{"formula": "orthorhombic RbAuS₂", "sg": "Cmcm", "xc": "mBEEF", "calculated lowest direct band-gap energy E_dir [eV]": 1.800}
{"formula": "orthorhombic strontium orthogermanate (Sr₂GeO₄)", "sg": "Fddd", "case": "(010)-oriented surface, film thickness 5.2 Å", "xc": "HSE06", "calculated lowest direct band-gap energy E_dir [eV]": 4.294}
{"formula": "trigonal ordered Cs₀.₅K₀.₅ZnAs", "sg": "P3̄m1", "xc": "HSE06", "calculated lowest direct band-gap energy E_dir [eV]": 1.040, "harmonic mean of the directional hole effective masses [m0]": 0.157}
{"formula": "RaAs2O6", "sg": "P-31m", "case": "(10-11) surface, 13.9 Å film", "xc": "HSE06", "calculated lowest direct band-gap energy E_dir [eV]": 4.902}
{"formula": "rhombohedral Ta₂RuNiSi₂(112̄0) surface", "sg": "R3m", "case": "film thickness 4.1 Å", "xc": "r2SCAN", "remark": "doubtful: the gap is so narrow that the bands may be crossed or inverted", "calculated lowest direct band-gap energy E_dir [eV]": 0.089}
{"formula": "tetragonal cadmium silicon phosphide (CdSiP₂)", "sg": "I4̄2d", "case": "(110)-oriented surface, film thickness 18.0 Å", "xc": "r2SCAN+D4", "calculated lowest direct band-gap energy E_dir [eV]": 1.436, "expt.": "bulk CdSiP2 (I-42d): smallest direct gap = 2.65 eV (298 K)"}
{"formula": "monoclinic SnSeTe(110) surface", "sg": "C2/m", "case": "film thickness 3.8 Å", "xc": "HSE06", "calculated lowest direct band-gap energy E_dir [eV]": 2.115}
{"formula": "monoclinic hafnium oxide(110) surface", "case": "film thickness 7.2 Å", "xc": "HSE06", "calculated lowest direct band-gap energy E_dir [eV]": 5.405, "expt.": "bulk HfO2 (monoclinic, P21/c): smallest direct gap = 5.61 eV (powder, 300 K, diffuse reflectance)"}
{"formula": "trigonal barium titanium selenide (BaTiSe₃)", "sg": "P3m1", "case": "(112̄0)-oriented surface, film thickness 4.5 Å", "xc": "HSE06", "calculated lowest direct band-gap energy E_dir [eV]": 2.619, "expt.": "bulk BaTiSe3 (P31c): band gap = 0.2 eV (lowest absorption edge in polarised infrared transmission)"}
{"formula": "orthorhombic ordered Si₀.₅Ge₀.₅(110) surface", "sg": "Fmmm", "case": "12.7 Å slab, dangling bonds saturated with H", "xc": "HSE06", "calculated lowest direct band-gap energy E_dir [eV]": 1.581}
{"formula": "magnesium acetylide (MgC₂)", "case": "thin film exposing the (110) face, approximately 14 Å thick", "xc": "HSE06", "calculated lowest direct band-gap energy E_dir [eV]": 3.570}
{"formula": "trigonal ordered Cd₀.₅Hg₀.₅S₀.₂₅Se₀.₇₅(112̄0) surface", "sg": "P3m1", "case": "film thickness 4.3 Å", "xc": "HSE06", "calculated lowest direct band-gap energy E_dir [eV]": 2.639}
{"formula": "tetragonal SrGaAlSe₄(101) surface", "sg": "P4/nbm", "case": "film thickness 9.6 Å", "xc": "BEEF-vdW", "calculated lowest direct band-gap energy E_dir [eV]": 1.970}
{"formula": "GeBi2S2Te2", "sg": "R3m", "case": "sheet, 1 layer", "xc": "r2SCAN+rVV10", "calculated lowest direct band-gap energy E_dir [eV]": 1.259}
{"formula": "monoclinic Sb₂SeTe₂", "sg": "P2₁/m", "case": "atomically thin sheet, 2-layer", "xc": "HSE12s", "calculated lowest direct band-gap energy E_dir [eV]": 0.776, "expt.": "bulk Sb2SeTe2 (alloy, R-3m): band gap = 0.24 eV (300 K, infrared transmission)"}
{"formula": "Ag2TeI4", "sg": "I4/m", "xc": "LDA", "calculated lowest direct band-gap energy E_dir [eV]": 1.377}